Rh2NiGa3 (P4/mmm) was studied in LDA, where its density of states within about 0.4 eV of the Fermi level equals 0.464 states/eV per atom.
Within r2SCAN+rVV10, neutral interstitial O in K3TiTa2O9 (P-3m1) (30 atoms/cell) is found to have a density of states within about 0.4 eV of the Fermi level of 0.233 states/eV per atom.
Within vdW-DF2, a Fe-on-Mn substitution in MnIn2S2Se2 (Cm) (1-in-4 replacement) (remark: doubtful: it includes the strain energy of another functional's geometry) is found to have a substitution energy of 0.75 eV.
Within HSE06, Co2Al5 (P63/mmc) is found to have a density of states within about 0.4 eV of the Fermi level of 0.146 states/eV per atom.
CuCrS2 (R3m) was studied in PBEsol, where its largest spin moment on one atom equals 2.815 μB. In experiments on CuCrS2 (R3m), the ordered moment is 2.37 μB (for Cr, by neutron diffraction).
GaAl7P4As4 (Cm) was studied in SCAN+rVV10, where its computed widest gap near the Fermi level equals 1.652 eV and its computed gap between filled and empty levels equals 1.652 eV.
Within HISS+SOC, the Sc2Ga3AlN6 (100) surface (C2/m) (d_slab = 9.1 Å) is found to have an electron affinity of 2.24 eV.
Within PBEsol, AgZnGaS3 (P1) (remark: doubtful: it relaxed to a cell whose proportions differ from the given one's by over 8%) is found to have a median energy of the optical transitions of 5.261 eV.